First-principles data

[MVS] ErAgTe₂ (space group P4̄2₁m, No. 113): maximum site-projected spin moment = 3.581 μ_B
[r2SCAN] CoPtF₆(101̄0) (space group R3̄, No. 148), d_slab = 5.8 Å: maximum site-projected spin moment = 2.952 μ_B
[MS1] nickel orthovanadate (space group Cmce, No. 64): maximum site-projected spin moment = 1.648 μ_B; vs measured: ordered moment = 2.4 μB (single crystal, for Ni, 0.1 K, single-crystal neutron diffraction)
[HSEsol] LiTiSi₂O₆ (space group C2/c, No. 15): maximum site-projected spin moment = 0.746 μ_B
[PBEsol] Rb2AgVSe4 (space group Fddd), (100) surface, 5.9 Å film: maximum site-projected spin moment = 1.786 μ_B
[r2SCAN+D3(BJ)-ATM] Cu₂ZrF₈ (space group I422, No. 97): maximum site-projected spin moment = 0.785 μ_B
[DD-r2SCANH] Bi2S3O12 (space group C2/c), Ti substituting for Bi, 1 in 4 (remark: doubtful: differences from other cells or methods may come from unequal k-meshes, smearings or other settings): maximum site-projected spin moment = 0.816 μ_B
[HSE06] CoSb₂O₃Br₂ (space group P1̄, No. 2), two-dimensional (2D) nanosheet, layer number N = 1 (remark: not the ground state): maximum site-projected spin moment = 2.687 μ_B
[HSE06] ErH₃O₃(0001) (space group P6₃/m, No. 176), d_slab = 3.5 Å (remark: not the ground state): maximum site-projected spin moment = 2.961 μ_B
[PBEsol] Li₄MoO₅ (space group P1̄, No. 2), H dopant on an O site (site 2 of 5), 1/20 substitution (remark: doubtful: differences from other cells or methods may come from unequal k-meshes, smearings or other settings): maximum site-projected spin moment = 0.485 μ_B
[PBEsol] Ir₅Co(101̄0) (space group P6̄2m, No. 189), d_slab = 4.0 Å (remark: not the ground state; doubtful): maximum site-projected spin moment = 1.875 μ_B
[HSE06] PbMn2O6 (space group P-31m), (11-20) surface, 4.9 Å film (remark: not the ground state): maximum site-projected spin moment = 1.786 μ_B
[HSE06] Ba₂CoN₂(001) (space group I4/mmm, No. 139), d_slab = 12.7 Å: maximum site-projected spin moment = 0.929 μ_B
[rVV10+SOC] UNI (space group P4/nmm, No. 129), two-dimensional (2D) nanosheet, thickness of 2 layers: maximum site-projected spin moment = 1.687 μ_B, maximum absolute site-resolved orbital moment m_orb = 1.802 μ_B
[r2SCAN] β-Sr2SiO4 (space group P21/c), Ir substituting for Si, 1 in 4 (remark: doubtful: the result may have an error that comes from the set-up or the analysis): maximum site-projected spin moment = 1.308 μ_B
[rVV10] neptunyl fluoride (space group R3̄m, No. 166), two-dimensional (2D) nanosheet, layer number N = 1: maximum site-projected spin moment = 0.784 μ_B